Task: estimate the DFT-PBE result for tiemannite (HgSe).
Answer: mean atomic volume 31 Å³/atom
As measured, it has a volume of 28.07 Å³/atom (diffraction).

Task: estimate the DFT (r2SCAN) result for CsCl-type ZrRu (external pressure of 6 GPa).
Answer: mean atomic volume 17 Å³/atom
As measured, ZrRu (Pm-3m) at ambient pressure has a volume of 17.21 Å³/atom (diffraction).